Formula	Space group	Case	Functional	Volume [Å^3/atom]	measured
GaAuTi4C2	#187	-	HSE06	13.6	-
Nb2VW	Fm-3m	-	PET-OMat-S (machine-learned potential)	16.6	-
AuPd4La	#65	-	HSE12s+SOC	19.0	-
Sc5C3N	#186	-	PET-MAD-S 1.6 (machine-learned potential)	15.6	-
KRbIn2As2O	Cm	-	r2SCAN	26.9	-
Ta3Ti3C2N4	#156	-	r2SCAN	10.3	-
Sn2PbMgTe4	#10	(001) in-plane biaxial strain of +4.5%	SCAN	32.6	-
hexagonal HgO	-	-	HSE06+D3(BJ)	16.3	HgO (Imm2): volume 16.13 Å³/atom (diffraction)
AlGa2ScN4	#156	(0001) in-plane biaxial strain of -4.5%	r2SCAN	11.2	-
BiTaNa2O6	#146	(0001) in-plane biaxial strain of +1.6%	rev-vdW-DF2	12.9	-
NbCu2	Immm	-	SOGGA	13.4	-
Ga3In2As2Sb3	#44	-	PBEsol	28.4	-
PtCuRu2O8	#71	(100) in-plane biaxial strain of -0.5%	PBEsol	10.3	-
MoCs2OF5	#107	(001) in-plane biaxial strain of -3.6%	PET-OMat-S+D3(BJ) (machine-learned potential)	21.1	-
CaYZn2	Fm-3m	-	LDA	21.4	-
BiKSeTe	#160	-	PET-MAD-S 1.6 (machine-learned potential)	33.9	-
B2 AlRu	-	uniaxially strained by -3% along [111]	rev-vdW-DF2	13.3	unstrained AlRu (Pm-3m): volume 13.39 Å³/atom (diffraction)
CuCoSr2	#160	-	MACE-MPA-0 (machine-learned potential)	30.4	-
NaGeNO	#59	-	PBEsol	10.3	-
rhombohedral TiBaO3	#160	uniaxially strained by -1.6% along [1-100]	r2SCAN	12.9	unstrained TiBaO3 (R3m): volume 12.84 Å³/atom (diffraction)
InCuTe2	#122	-	PBEsol	29.6	volume 29.33 Å³/atom (diffraction)
Al5GaN3As3	#156	-	PBEsol	15.9	-
FeCrTa2	#225	(001) in-plane biaxial strain of +3%	TM	14.8	-
TaNaF6	#225	-	HSE06	18.6	-